Simulation summary

1. W4C3 (R-3m), (11-20) slab, 6.0 Å thin film: r2SCAN surface formation energy 2.5 J m⁻²
2. V2Mn3CoSi2 (R3m): PBEsol elastic stiffness c33 469.8 GPa, elastic stiffness c44 146.4 GPa, ν (Hill average) 0.270, longitudinal sound velocity vl (polycrystalline) 7.993 km s⁻¹, transverse elastic wave velocity in the polycrystal 4.489 km s⁻¹, θD from elastic constants 671.5 K
3. Y2Rh2In (Immm), (010) surface, 11.6 Å film: HSE06 (remark: doubtful: it includes the strain energy of another functional's geometry) surface formation energy 1.5 J m⁻²
4. orthorhombic LaVO3: r2SCAN (remark: not the ground state; doubtful: the cells may differ in a second way, such as a distortion that only some of them made, so their differences needn't come from the stated change) unit cell dimension a 5.467 Å, cell length b 7.974 Å [observed: a = 5.558, b = 7.834, c = 5.549 Å (diffraction, on the paper's own axes)]
5. Rb4RhO5 (I4), F replacing O (site 1 of 2), substitution level 1/15: PBEsol+DMFT maximum long-time d-shell magnetic moment in the paramagnetic phase 1.821 μ_B, largest instantaneous d-shell moment m_inst 2.142 μ_B
6. Pb5CdS6 (C2/m), Bi replacing Pb (site 3 of 3), substitution level 1/15: r2SCAN unit cell dimension a 7.241 Å, cell length b 12.39 Å, c-axis lattice parameter 7.279 Å, mean distance between the dopant and its 6 nearest neighbours 2.879 Å, ΔV_atom/V_atom -0.192 %
7. SrYCuS3 (P21/m), (010) slab, 7.7 Å thin film: HSE06 calculated band gap Eg 2.8 eV
8. AuZn5 (P-62m), (10-10) slab, 8.2 Å thin film: r2SCAN average nearest-neighbour interatomic distance 2.597 Å, z_max − z_min of the slab's atomic positions 6.672 Å, shortest interatomic distance 2.539 Å
9. Ta3NbC4 (R-3m): MACE-MPA-0 (machine-learned potential) elastic stiffness c44 233.5 GPa, ν (Hill average) 0.266
10. Nb8Pt, slab cut parallel to the (110) plane, thickness ≈ 14 Å, Ti substituted for the outermost Nb: PBEsol work function 4.4 eV
11. BaBePH (P3m1), (11-20) slab, 6.0 Å thin film: HISS ionization potential 4.2 eV
12. SrCu3O4 (Pm-3n), Sb substituting for Cu, 1 in 12: r2SCAN (remark: doubtful) energy of substitution -0.3 eV